Computed values

Boltzmann equation in the hybrid HSE06 predicts that YIn3N4 (space group Cm) (temperature: 300) has an orientationally averaged κph at T = 300 K from the BTE with HSE06 force constants of 48.79 W/(m·K), a lowest principal lattice thermal conductivity (LTC) at 300 K from an HSE06 phonon BTE calculation of 41.50 W/(m·K), a highest-to-lowest directional ratio of lattice thermal conductivity κl at 300 K obtained by solving the BTE with HSE06 of 1.39, a mean relative phonon linewidth at 300 K (BTE, HSE06) of 0.30 % and a wave-like tunneling fraction of κL at 300 K from the Boltzmann transport equation with HSE06 of 0.00 %.

r2SCAN gives BaCa2MgSi2O8 (space group P-3) a largest principal value of the lattice thermal conductivity tensor at 300 K calculated with the r²SCAN functional of 3.88 W/(m·K).

HSE06+D3 predicts that K2Sb4S7 (space group C2/c) has an atomic volume of 25.3 Å³ per atom. As measured, it has a volume of 27.20 Å³/atom (diffraction).

r2SCAN gives calcite lutetium orthoborate (space group R-3c) a formation enthalpy of -3.32 eV/atom.